| Formula | Space group | System | Theory | Remark | Result | expt. |
|---|---|---|---|---|---|---|
| AlBP₂ | R3m | 1.5 GPa | PBEsol+D3(BJ) | - | atomic volume 15.3 Å³/atom | - |
| Sn₂CGe | I-42d | - | DFT (LDA) | - | computed bandgap energy 0.00 eV | - |
| ordered GeS₁.₅Se₀.₅ | Pm | - | rVV10 | - | frequency of the lowest Γ-point optical mode (negative values denote imaginary frequencies) 83.25 1/cm | - |
| GaSbNP | P3m1 | on the lattice of GaAlNP | DFT-r2SCAN | without LO-TO splitting | highest phonon wavenumber at q = 0 (without LO–TO splitting) 664 1/cm | - |
| intermetallic RuCu₈ | I4/mmm | 9 GPa | DFT-r2SCAN | - | a-axis lattice constant 7.538 Å; length of lattice vector c 3.559 Å; ρ 10.01 g/cm3; mean distance to the closest neighbouring atom 2.477 Å; shortest Ru nearest-neighbour distance 2.533 Å; longest center-to-vertex distance in the Ru coordination polyhedron 2.538 Å | - |
| potassium copper telluride (KCuTe) | P6₃/mmc | - | DFT-r2SCAN | - | atomic volume 28.6 Å³/atom | volume = 28.57 Å³/atom (diffraction) |
| ordered Sr₀.₅Ca₀.₅TiN₂ | P4mm | - | PET-OMAD-S (machine-learned potential) | - | bulk modulus 133 GPa | - |
| Li₃Cl₂At | Imm2 | +2.4% biaxial strain parallel to (001) | DFT-r2SCAN | without LO-TO splitting | highest phonon wavenumber at q = 0 (without LO–TO splitting) 366 1/cm | - |
| Zr3Mo2 | R-3m | - | SevenNet-0 (machine-learned potential) | - | atomic volume 19.7 Å³/atom | - |
| CuAl2 | P2/m | - | DFT-PBEsol | - | room-temperature resistivity 6.3 μΩ·cm | CuAl2 (body-centered tetragonal, I4/mcm): resistivity = 8 μΩ cm |
| YSeI | Pmmn | -3% biaxial strain parallel to (001) | optB88-vdW | - | atomic volume 34.7 Å³/atom | - |
| zirconium gold indium nitride (Zr₄AuInN₂) | P-6m2 | - | MACE-MPA-0 (machine-learned potential) | - | enthalpy of formation -1.09 eV atom⁻¹ | - |
| Sr4Au2N | I4/mmm | - | DFT-PBEsol | - | bulk modulus 40 GPa | - |
| ordered Cd₀.₆Zn₀.₄S | R3m | - | PET-OMat-S (machine-learned potential) | - | atomic volume 23.7 Å³/atom | - |
| intermetallic VW | Pm-3m | - | DFT-r2SCAN | - | atomic volume 14.4 Å³/atom | - |
| stannite Ag₂ZnSnS₄ | - | +1% biaxial strain parallel to (001) | evGW@r2SCAN | - | computed bandgap energy 1.39 eV | - |
| Cu3PS4 | P-43m | - | r2SCAN-L | - | computed bandgap energy 0.00 eV | - |
| indium tin arsenide (InSnAs) | F-43m | - | DFT-PBEsol | - | frequency of the lowest Γ-point optical mode (negative values denote imaginary frequencies) 58.01 1/cm | - |
| HgIn4Sb4S | R3m | +2% uniaxial strain along [1-100] | HSE12 | - | computed direct gap E_g,dir 0.372 eV; elastic strain energy 1.801 meV per atom; applied uniaxial stress (σ > 0 for tension) 0.887 GPa | - |
| ordered AlAs₀.₄P₀.₆ | R3m | - | SCAN+rVV10 | - | computed bandgap energy 1.55 eV | - |
| Sr₃Be₃Sb₂AsH₃ | R3 | - | DFT-r2SCAN | - | ε_s 13.3 | - |
| TaV2SiC4 | P3m1 | +1% biaxial strain in the (10-10) plane | TM | - | D(E) averaged from about 0.2 eV below to about 0.2 eV above E_F 0.601 states/eV per atom | - |
| intermetallic Ti₂CuAl | Pmmm | - | DFT-PBEsol | - | D(E) averaged from about 0.2 eV below to about 0.2 eV above E_F 0.948 states/eV per atom; Fermi-surface average of v_F 3.194 10⁵ m/s; arithmetic mean of the Voigt and Reuss shear moduli 58.43 GPa; Young's modulus (Voigt–Reuss–Hill average) 152.3 GPa; intraband plasma frequency ω_p (isotropic average) 4.746 eV; direction-averaged ρλ 8.655 10⁻¹⁶ Ω m² | - |
| Zr₃S₃Se₂Te | P3m1 | - | DFT-r2SCAN | - | D(E) averaged from about 0.2 eV below to about 0.2 eV above E_F 0.192 states/eV per atom | - |